First-principles data

B₂NP [Pmc2₁], +2.4% biaxial strain in the (001) plane
functional: r2SCAN
lattice constant a: 2.954 Å
lattice constant b: 5.151 Å
lattice constant c: 4.770 Å
density: 3.047 g/cm³
mean distance to the nearest neighbour: 1.726 Å
shortest distance from P to its first shell of neighbours: 1.929 Å

AgBiBr₂Cl₄Fr₂ [I4/mmm]
functional: GAM
remark: doubtful: it includes the strain energy of another functional's geometry
energy of mixing from Fr2AgBiCl6 and Fr2AgBiBr6 in the Fm-3m structure: 4.882 meV/atom

BaCu₂Li [R3m]
functional: SOGGA
remark: doubtful: it includes the strain energy of another functional's geometry
energy of formation: 0.10 eV/atom

InN₄Sc₂Y [Cmmm], +1% biaxial strain in the (001) plane
functional: HSE06
theoretical band gap: 1.81 eV

AlCNbTi [P6₃mc]
functional: r2SCAN
resistivity from phonons at 300 K (in the basal plane): 18.07 μΩ cm
resistivity from phonons at 300 K (along c): 20.25 μΩ cm
electron-phonon coupling constant λ: 0.223
electrons' mean free path at 300 K: 11.12 nm
observed: AlCNbTi (P63/mmc): resistivity = 78 μΩ cm (300 K)

La3NOSe2 [C2/m]
functional: r2SCAN
static permittivity: 19.6

Zr2PtS3Se3 [P3m1]
functional: r2SCAN+rVV10
remark: doubtful: it includes the strain energy of another functional's geometry
energy of formation: -1.29 eV/atom

CdCl₃Rb [P6₃/mmc]
functional: HSE06
remark: without LO-TO splitting
top optical phonon: 252 cm-1

CdO₂S₂Zn₃ [C2], +2% biaxial strain in the (001) plane
functional: PBEsol
volume: 16.4 Å³/atom

As₄HgSSb₄ [R3m]
functional: LDA
theoretical band gap: 0.00 eV

CNO₂Y₄ [I4/mmm]
functional: r2SCAN
resistivity from phonons at 300 K (in the basal plane): 21.26 μΩ cm
resistivity from phonons at 300 K (along c): 22.04 μΩ cm
electron-phonon coupling constant λ: 0.320
electrons' mean free path at 300 K: 10.47 nm

La₂NiPd [P4/mmm]
functional: mBEEF
density of states within about 0.2 eV of the Fermi level: 0.797 states/eV per atom

AsGaInP [P-4m2], -1.5% uniaxial strain along [001]
functional: GFN1-xTB (tight binding)
energy relative to the unstrained cell: 0.860 meV/atom
uniaxial stress, positive in tension: -0.737 GPa

GeSb₂Se₄ [R-3m], at 1 GPa
functional: rVV10
remark: without LO-TO splitting
top optical phonon: 196 cm-1

MoRuTi₂ [P4/mmm]
functional: HSE03+SOC
theoretical band gap: 0.00 eV

NbW4Mo [P3m1]
functional: rMS-RPBEl
remark: doubtful
density of states within about 0.2 eV of the Fermi level: 0.371 states/eV per atom

In₄P₄PbSe [R3m]
functional: r2SCAN
remark: without LO-TO splitting
top optical phonon: 311 cm-1

P₂Zn [P-3m1]
functional: LDA
energy of formation: 0.05 eV/atom
observed: P2Zn (phase not stated): formation enthalpy = -24.3 kcal/mol (298 K)

WZ InP, +1% uniaxial strain along [1-100]
functional: PBEsol+D3
volume: 25.5 Å³/atom
observed: unstrained InP (F-43m): volume = 25.03 Å³/atom (diffraction)

Cu₂SnTe₃ [Imm2], +3% biaxial strain in the (010) plane
functional: r2SCAN
density of states within about 0.2 eV of the Fermi level: 0.139 states/eV per atom
energy relative to the unstrained cell: 15.19 meV/atom
mean in-plane stress, positive in tension: 2.704 GPa

Cu₂Ga₂O₃S [Cm]
functional: r2SCAN
remark: without LO-TO splitting
top optical phonon: 642 cm-1

Co₂GaSc₃ [P4/mmm], -1.2% uniaxial strain along [001]
functional: PBEsol
theoretical band gap: 0.00 eV

KNO3 [R3m], +1% biaxial strain in the (10-10) plane
functional: PBEsol
volume: 15.5 Å³/atom
observed: unstrained KNO3 (R3m): volume = 15.04 Å³/atom (123 K, diffraction)

Ni3PdIn4 [Im-3m]
functional: r2SCAN
lattice constant a: 6.319 Å
density: 9.761 g/cm³
mean distance to the nearest neighbour: 2.736 Å

Au₂CuInSb₂ [P-4m2], on the lattice of AgAu2InSb2
functional: TPSS
density of states within about 0.2 eV of the Fermi level: 0.363 states/eV per atom

Cd₂Cs₄SiSn [Amm2], on the lattice of Cs4Zn2SnSi
functional: HSE06
theoretical band gap: 0.68 eV

ZrZn2Ga [P4/mmm]
functional: optB86b-vdW
theoretical band gap: 0.00 eV

Heusler Co₂GeTi, -1% biaxial strain in the (110) plane
functional: PET-OMat-S (machine-learned potential)
remark: without LO-TO splitting
top optical phonon: 261 cm-1

As₂PbZn [I-42d], on the lattice of ZnGeAs2
functional: HSE06
theoretical smallest direct gap: 0.372 eV

CaO₆Zn₅ [C222]
functional: PET-OMAD-S (machine-learned potential)
lowest optical phonon at the zone centre (negative if imaginary): 105.8 cm⁻¹
mean lattice thermal conductivity at 300 K: 18.12 W/(m K)
mean lattice thermal conductivity at 300 K with a single isotope of each element: 19.15 W/(m K)

Sc4SSe3Te2 [R3m], on the lattice of In4SSe3Te2
functional: r2SCAN+D3(BJ)
theoretical band gap: 1.09 eV

Bi₄CdSb₄Se [R3m]
functional: HSE06
remark: doubtful
theoretical smallest direct gap: 0.486 eV